Compound; Space group; Case; Functional; Remark; Theoretical lowest direct band-gap energy E_dir [eV]; measured
Li2ZrWO6; P4/m, no. 83; -; DFT-PBE; -; 2.162; -
Hf3SeS5; -; 2D sheet; HSE06@PBE; -; 2.691; -
AlB3N4; Pm, no. 6; shear strain of +3.6% between the [100] and [010] directions; DFT-PBEsol; -; 3.536; -
ZrSnO4; Cmmm, no. 65; lattice fixed to that of GeSnO4; HSEsol; -; 4.564; -
ordered Ga0.25Al0.75N; P-43m, no. 215; -; r2SCAN0; -; 5.761; Ga0.25Al0.75N (alloy, wurtzite, P63mc): band gap = 5.25 eV (film, 300 K, deep-UV photoluminescence)
ordered Zr0.5Hf0.5O2; P4/mmm, no. 123; lattice fixed to that of ZrTiO4; DFT-PBE; -; 3.577; -
stannite Cu2CdSiTe4; -; -; DFT-PBE; -; 0.435; -
orthorhombic perovskite RbNbO3; -; under uniaxial strain of +2.4% in the [001] direction; GW (G₀W₀@PBE); -; 4.731; -
ordered ZnGa0.5Al1.5O4; Cm, no. 8; -; HSE06@PBE; -; 4.044; -
La2LuAl3O9; Cmmm, no. 65; under an applied pressure of 5 GPa; HSE06@PBE; -; 5.368; -
ordered In0.8Ga0.2P0.6As0.4; R3m, no. 160; +2.4% isotropic strain within the (0001) plane; DFT-PBEsol; doubtful: the gap is so narrow that the bands may be crossed or inverted; 0.100; -
ordered WS1.25Se0.75; P3m1, no. 156; -3% isotropic strain within the (0001) plane; PBE0; -; 2.820; -
AgCd2CCl; P4/mmm, no. 123; shear strain of +2.25% between the [100] and [001] directions; LAK; -; 1.248; -
CuAu-ordered Al0.5Ga0.5As; P-4m2, no. 115; +1.5% isotropic strain within the (110) plane; DFT-PBEsol; -; 0.813; -
alpha-LiAlO2; -; under uniaxial strain of -1.5% in the [0001] direction; GW (G₀W₀@PBE); -; 9.125; -
cubic perovskite YAlO3; -; -; hybrid DFT (HSE06); -; 5.050; -
TlYGe2N4; I-4, no. 82; -; DFT-PBE; -; 0.932; -
Ga2AlN3; Cmc21, no. 36; (001)-plane biaxial strain: -2.4%, cell clamped out of plane; GLLB-SC; -; 4.553; Ga2AlN3 (alloy, P63mc): band gap = 4.09 eV (film, photoluminescence peak)
LaYGeI2; R3m, no. 160; +2% isotropic strain within the (0001) plane; PBE+D3(BJ); -; 0.548; -
Ge2ZrTiO6; I4mm; -; DFT (LDA); -; 2.420; -
beta-GeTe; -; -; DFT (r2SCAN); -; 0.181; -
AlN; F-43m, no. 216; +2.4% strain along the [111] axis, no transverse cell relaxation; GW (G₀W₀@PBE); -; 5.249; AlN (F-43m): smallest direct gap = 5.93 eV (film, spectroscopic ellipsometry)
Y2ScInN4; Pmmm; -; r2SCANh; -; 1.705; -
B3PSb2; I-4m2, no. 119; -; DFT-PBEsol; -; 0.285; -
AlAsS2Se2; P-4, no. 81; under uniaxial strain of +2% in the [110] direction; HSE06@PBE; -; 1.964; -
ordered Hf0.5Zr0.5S2; P2/m, no. 10; shear strain of +2.25% between the [010] and [100] directions; GW (G₀W₀@PBE); -; 1.723; -
TiSn3S3Se5; P3m1, no. 156; -; DFT (LDA); -; 0.339; -
ordered In0.25Ga0.75Se0.25S0.75; P3m1, no. 156; -; LDA (VWN); -; 0.876; -
MoSSe; -; 2D sheet; HSEsol; -; 2.265; -
LiNa2CuSe2; P-6m2, no. 187; -; PW91; -; 0.460; -
ordered W0.25Mo0.75S2; Pmm2, no. 25; under an applied pressure of 4.5 GPa; GFN1-xTB (tight binding); -; 1.499; -
InAlO3; P63/mmc; -; HSE06@PBE; -; 4.331; -